Measurements on unstrained SnS (Pnma) find a volume of 24.54 Å³/atom (diffraction). According to PET-MAD-S 1.6 (machine-learned potential), SnS [Pnma] (-3% biaxial strain in the (100) plane) has an atomic volume of 24.4 Å³ per atom.
According to PET-OMAD-S+D3(BJ) (machine-learned potential), In$_{2}$SeS [R3m] has an atomic volume of 25.9 Å³ per atom.
According to PET-OMat-S (machine-learned potential), RuCuAl$_{2}$ intermetallic [P4/mmm] ((100) in-plane biaxial strain of -2%) has an atomic volume of 13.1 Å³ per atom.
According to LDA, InB$_{7}$N$_{7}$P [Imm2] has an atomic volume of 10.7 Å³ per atom.
Experimentally, CsCl (Fm-3m) has a volume of 43.24 Å³/atom (diffraction). At the LDA level, rock-salt CsCl [Fm-3m] shows an atomic volume of 38.2 Å³ per atom.
At the WC level, RbAgI$_{2}$ (rubidium silver iodide) [P$\bar{3}$m1] (at 4 GPa) shows an atomic volume of 31.8 Å³ per atom.
At the PET-MAD-S 1.6+D3(BJ) (machine-learned potential) level, SiPI [Ima2] (remark: doubtful: it relaxed to a cell whose proportions differ from the given one's by over 8%) shows an atomic volume of 30.4 Å³ per atom.
At the GFN1-xTB (tight binding) level, GaAl2As3 [Imm2] shows an atomic volume of 22.4 Å³ per atom.